First-principles data

We ran r2SCAN on Ta2Fe5AlB2 (space group P4/mbm) and found that its mean atomic volume is 10.7 Å3/atom.
We ran r2SCAN on NiPt2Ag (space group P4/mmm) and found that its mean atomic volume is 14.7 Å3/atom.
We ran r2SCAN on K2Dy4Cu4Se9 (space group C2/m) and found that its mean atomic volume is 23.8 Å3/atom.
When KScPuCl6 (space group P-31c) is calculated with r2SCAN+rVV10, the mean atomic volume is 29.8 Å3/atom.
We ran r2SCAN on K3Cm(PO4)2 (space group P21/m) and found that its mean atomic volume is 14.3 Å3/atom.
When La3Pd8Ag (space group R3m) is calculated with r2SCAN, the mean atomic volume is 19.3 Å3/atom.
We ran r2SCAN on FeZr6N4 (space group Cmcm) and found that its mean atomic volume is 14.0 Å3/atom.
We ran r2SCAN on V4CoIr5 (space group P4/mmm) and found that its mean atomic volume is 13.5 Å3/atom.
We ran r2SCAN on CdIr2O6 (space group P-31m) and found that its mean atomic volume is 12.3 Å3/atom.
When La3Rh4Ga2Si2 (space group Immm) is calculated with r2SCAN, the mean atomic volume is 20.1 Å3/atom.
When Ag2(NH3)4SO4 (space group P-42_1c) is calculated with r2SCAN+rVV10, the mean atomic volume is 9.5 Å3/atom.
When Ti3VN (space group Pm-3m) is calculated with r2SCAN, the mean atomic volume is 13.9 Å3/atom.
When Pr3Si2O8Cl (space group C2/c) is calculated with r2SCAN, the mean atomic volume is 14.4 Å3/atom.
We ran r2SCAN+rVV10 on K2HgSe (space group Fm-3m) and found that its mean atomic volume is 30.3 Å3/atom.
We ran r2SCAN on CuFeAlS4 (space group P4122) and found that its mean atomic volume is 16.6 Å3/atom.
When Ba2Pd3AgGa4 (space group P-4m2) is calculated with r2SCAN, the mean atomic volume is 21.7 Å3/atom.
When Nb2Ni3Se8 (space group Pbam) is calculated with r2SCAN, the mean atomic volume is 21.6 Å3/atom.
We ran r2SCAN+rVV10 on K3Y3ThTe8 (space group R-3m) and found that its mean atomic volume is 37.3 Å3/atom.
When Y2Nb4Ga3C3 (space group C2/c) is calculated with r2SCAN, the mean atomic volume is 15.9 Å3/atom.
When Sc4Co2Ga5 (space group P2/m) is calculated with r2SCAN, the mean atomic volume is 17.2 Å3/atom.
When Ni2IrPt5 (space group Pbam) is calculated with r2SCAN, the mean atomic volume is 14.1 Å3/atom.
We ran r2SCAN on La2Zn3Ge (space group Fmmm) and found that its mean atomic volume is 23.1 Å3/atom.
We ran r2SCAN on Ag4Au5 (space group I4/mmm) and found that its mean atomic volume is 17.4 Å3/atom.
We ran r2SCAN on Nd4Re2O11 (space group P4_2/n) and found that its mean atomic volume is 13.4 Å3/atom. Experiment gives it a volume of 13.23 Å³/atom (diffraction).
When La2Au7Zn12 (space group P-3) is calculated with r2SCAN, the mean atomic volume is 18.6 Å3/atom.
We ran r2SCAN on TiPd6Te (space group P4/mmm) and found that its mean atomic volume is 15.8 Å3/atom.
When CaGeO3 (space group I41/a) is calculated with r2SCAN, the mean atomic volume is 12.1 Å3/atom. When CaGeO3 (Pnma) is measured, the volume is 10.32 Å³/atom (diffraction).
We ran r2SCAN+U+rVV10 on TlNiFe2Cl8 (space group Cm) and found that its mean atomic volume is 25.3 Å3/atom.
When Ba2NiPt4Sn3 (space group P-4m2) is calculated with r2SCAN, the mean atomic volume is 23.2 Å3/atom.
When Ni6GaAl5 (space group Cmmm) is calculated with r2SCAN, the mean atomic volume is 11.8 Å3/atom.
We ran r2SCAN+rVV10 on TlAuI2Cl2 (space group C2/c) and found that its mean atomic volume is 32.3 Å3/atom.
We ran r2SCAN on Na3ZnH5 (space group I4/mcm) and found that its mean atomic volume is 12.2 Å3/atom.